- C₄H₄Cl₂HgN₂O (P2₁/c), P = 1.5 GPa: HSE06+D3 calculated band gap 3.90 eV
- Cu₃Pt₂ (R-3m): r²SCAN calculated band gap 0.00 eV
- MgPb₂Te₆Zn₃ (P3m1): HSE calculated band gap 1.38 eV
- CNO₂Ta₄ (P4/mmm): M11-L calculated band gap 0.00 eV
- C12H4Br4O2 (P21/c), at 6 GPa: HSE06+D3(BJ) calculated band gap 1.30 eV
- Hg₂Mg₅S₄Se₃ (R3m): BLYP calculated band gap 0.55 eV
- Au₄CoGa (Cmmm): GGA-PBEsol calculated band gap 0.00 eV
- Co₆IrPt₅ (Cmmm): HSE12 calculated band gap 0.00 eV
- NiRh₃ (R-3m): PBEsol+DMFT calculated band gap 0.00 eV
- Sc2PAs (R-3m): HSE calculated band gap 0.00 eV
- O₄Pb₂Zr (I4/mmm), P = 12 GPa: M06-HF calculated band gap 8.95 eV
- Cr₃Pd₅Pt₂ (P4/mmm): GGA-PBEsol calculated band gap 0.00 eV
- LaSSe₂Yb (Cmc2₁), ε_[010] = +1.5%, uniaxial: HSE (remark: 4f levels left out) calculated band gap 1.30 eV
- trirutile Bi₂MgO₆, +3% uniaxial deformation along [110], cell otherwise fixed: HSE calculated band gap 0.90 eV; vs observed: unstrained Bi2MgO6 (trirutile, P42/mnm): band gap = 1.66 eV (powder, UV-Vis diffuse reflectance)
- HgTe (P6₃/mmc), P = 2 GPa: HSE (remark: doubtful: it relaxed to a cell whose proportions differ from the given one's by over 8%) calculated band gap 0.00 eV; vs observed: HgTe (F-43m) at ambient pressure: band gap = 0.0 eV (300 K)
- CuSc2AlO5 (P3m1): HSE calculated band gap 1.48 eV
- GaGeIn₂Zn₂ (P1), (001) biaxial strain, ε = -1.6%: HISS+SOC calculated band gap 0.00 eV
- zircon-type O₄PSc, ε_[100] = +2.4%, uniaxial: DFT-LDA calculated band gap 4.45 eV; vs observed: unstrained O4PSc (I41/amd): optical gap = 7.0 eV (single crystal, excitonic)
- C₃TaTi₃ (Cmcm), (010) plane strained biaxially by +1.6%, remaining dimensions unchanged: HSEsol+SOC calculated band gap 0.00 eV
- Ag₂Co₈Ni (C2/m): HSE calculated band gap 0.00 eV
- MgTa2O6 (C2/m), on the lattice of MgV2O6: r²SCAN calculated band gap 4.75 eV; vs observed: unstrained MgTa2O6 (P42/mnm): band gap = 4.28 eV (absorption edge in optical transmission)
- IS₄Ti₂Y (P4/mmm), (001) biaxial strain, ε = -3%: r²SCAN calculated band gap 0.00 eV
- MgGaScSe2STe (P1), on the lattice of MgGaAlSe2STe: HSE calculated band gap 2.34 eV
- Pt₄S₃Se₇Sn (P3m1), (0001) plane strained biaxially by -2.25%, remaining dimensions unchanged: rev-vdW-DF2 calculated band gap 0.00 eV
- Mo₂S₇TeW₂ (P3m1), ε_[11-20] = +0.8%, uniaxial: r²SCAN calculated band gap 0.48 eV
- As₂PbSb₂SnZn₂ (Ama2): HSE calculated band gap 0.00 eV
- C₃S₈ (P-1), P = 2 GPa: HSE06+D3(BJ) calculated band gap 1.98 eV
- ordered Mg₀.₂Zn₀.₈O (Immm), (001) biaxial strain, ε = +1%: HSE calculated band gap 3.00 eV; vs observed: Mg0.2Zn0.8O (wurtzite, P63mc): band gap = 3.58 eV (film, 300 K, UV-Vis transmittance and reflectance)
- Se₄WZn (P2₁2₁2): HSE calculated band gap 0.00 eV
- CuAgAl2Te4 (P1), +3% biaxial strain in the (001) plane: SCAN0 calculated band gap 1.52 eV
- CaCu₂O₃ (Pmmn), ε_[100] = -1.5%, uniaxial: HISS calculated band gap 0.00 eV
- Zr3PtS8 (P-3m1): HSE06+D3 calculated band gap 1.40 eV